Computed values

CuAl (P6/mmm), uniaxially strained by +2.4% along [1$\bar{1}$00], zero transverse strain; r²SCAN; near-Fermi-level density of states (DOS, window half-width ≈ 0.2 eV) 0.290 states/eV per atom; tension-positive uniaxial stress 4.557 GPa
Ca$_6$Si$_2$O (Fm$\bar{3}$m); SevenNet-l3i5 (machine-learned potential); volume per atom 24 Å^3/atom
monoclinic AsFCl2 (Cm); r²SCAN+D3(BJ) (remark: doubtful: it relaxed to a cell whose proportions differ from the given one's by over 8%); ΔE$_f$ -1.3 eV per atom
Nb$_3$TiC$_3$ (R3m); r²SCAN+SOC; near-Fermi-level density of states (DOS, window half-width ≈ 0.2 eV) 0.548 states/eV per atom
Ga$_2$InPd$_2$Sc (P$\bar{3}$m1); r²SCAN; volume per atom 17 Å^3/atom
gamma-nitrogen (N), 3 GPa; HSE06+D3 (remark: doubtful: two programs disagree under rVV10); volume per atom 16 Å^3/atom
CrV$_2$Ti$_3$N$_6$ (C2/m); r²SCAN (remark: doubtful: the reference from which the result counts may be unsound); mixing energy relative to TiCrN$_2$ and TiVN$_2$ in the R$\bar{3}$m structure -1.871 meV per atom
InB$_3$Sb$_4$ (Cm); r²SCAN+D4+SOC; theoretical band gap 0.0 eV
In$_2$SrO$_4$ (Fd$\bar{3}$m); r²SCAN; theoretical minimum vertical band gap 2.407 eV; vs lab value: In2SrO4 (tunnel structure, Pnma): band gap = 3.6 eV
Ag$_4$FrBr$_5$ (Immm); HSE; CBM effective mass 0.27 m0
AlGa$_2$Mn$_3$ (Cmmm); LDA; near-Fermi-level density of states (DOS, window half-width ≈ 0.2 eV) 0.568 states/eV per atom; spin polarization near E$_F$ -28.26 %; maximum spin magnetic moment on a single atom 2.411 Bohr magnetons
RbAgAsCl6 (C2); GGA-PBEsol (remark: without LO-TO splitting); highest-frequency Γ mode without LO–TO splitting 286 cm⁻¹
Ti$_2$WMoSi$_4$ (Pmm2); SevenNet-l3i5 (machine-learned potential) (remark: without LO-TO splitting); highest-frequency Γ mode without LO–TO splitting 400 cm⁻¹
Ca$_2$BaO$_3$ (Immm); MACE-MPA-0 (machine-learned potential); VRH shear modulus G 40.04 GPa; aggregate Young's modulus Y (VRH) 102.7 GPa; ν (Hill average) 0.282; v$_L$ (polycrystal) 5.605 km/s; v$_t$ (polycrystal) 3.086 km/s; θ$_D$ from elastic constants 394.6 K
Cd$_3$BeS$_4$ (P$\bar{4}$3m), at the lattice parameters of BeZn$_3$S$_4$; WC; theoretical minimum vertical band gap 2.178 eV
Al$_3$P$_2$As (Pmn2$_1$); GGA-PBEsol; softest optical mode frequency at q = 0 (negative if unstable) 77.66 cm⁻¹
Ga$_2$Au$_2$SeTe$_3$ (C2); PET-OMat-S (machine-learned potential) (remark: without LO-TO splitting); highest-frequency Γ mode without LO–TO splitting 198 cm⁻¹
PtPdF$_6$ (R$\bar{3}$), -0.5% strain applied along the [0001] axis; OFR2; volume per atom 13 Å^3/atom; vs lab value: unstrained PtPdF6 (R-3): volume = 13.11 Å³/atom (diffraction)
BeLiP (P4/nmm); LDA; hole eff. mass (directional harmonic avg.) 0.354 m0
Pb$_3$Sn$_2$Se$_2$Te$_3$ (R3m), -2.4% strain applied along the [1$\bar{1}$00] axis; LDA; volume per atom 29 Å^3/atom
BiSrBaF (P4/nmm), at the lattice parameters of BaCaBiF; HSE; theoretical band gap 1.2 eV
Lu2Tl2SSe3 (P3m1); GGA-PBEsol; ΔE$_f$ -1.3 eV per atom
In$_3$AuBa (I4mm), (110) plane strained biaxially by +2%, remaining dimensions unchanged; r²SCAN; near-Fermi-level density of states (DOS, window half-width ≈ 0.2 eV) 0.389 states/eV per atom; strain energy per atom 7.809 meV per atom; avg. in-plane stress (+ = tension) 2.120 GPa
In4As3P (Pm-3m); GGA-PBEsol; near-Fermi-level density of states (DOS, window half-width ≈ 0.4 eV) 0.498 states/eV per atom; maximum zone-centre vibrational frequency of the computational cell 194.5 cm⁻¹; mixing energy relative to InP and InAs in the Fm$\bar{3}$m structure 9.209 meV per atom
Hg3Al3Sb3SO2 (Cm); SevenNet-l3i5 (machine-learned potential); VRH shear modulus G 12.53 GPa; aggregate Young's modulus Y (VRH) 34.00 GPa; ν (Hill average) 0.357; v$_L$ (polycrystal) 3.157 km/s; v$_t$ (polycrystal) 1.490 km/s; θ$_D$ from elastic constants 165.9 K
Al$_2$InScN$_4$ (C2/m), (001) plane strained biaxially by +2%, remaining dimensions unchanged; TASK; theoretical minimum vertical band gap 2.814 eV
IrCuK$_2$H$_6$ (P$\bar{3}$m1), under biaxial strain of +0.5% in the (0001) plane; MACE-MPA-0+D3(BJ) (machine-learned potential); strain energy per atom 0.137 meV per atom; avg. in-plane stress (+ = tension) 0.316 GPa
Sn$_2$CaS$_3$ (P$\bar{3}$m1); PET-MAD-S 1.6 (machine-learned potential); volume per atom 24 Å^3/atom
GeSi$_3$ (Pmma), +2% strain applied along the [100] axis; Tersoff (force field); strain energy per atom 3.568 meV per atom; tension-positive uniaxial stress 2.797 GPa
Ga$_2$AuLa (R$\bar{3}$m), under biaxial strain of -1.5% in the (0001) plane; GGA-PBEsol; near-Fermi-level density of states (DOS, window half-width ≈ 0.2 eV) 0.503 states/eV per atom; mean Fermi speed 5.320 10⁵ m/s; strain energy per atom 5.142 meV per atom; avg. in-plane stress (+ = tension) -2.618 GPa
AgMgSr (P4/nmm); LDA; ΔE$_f$ -0.2 eV per atom
PtMnO$_4$ (I4$_1$md); vdW-DF-C09 (remark: not the ground state; doubtful: it includes the strain energy of another functional's geometry); ΔE$_f$ -1.4 eV per atom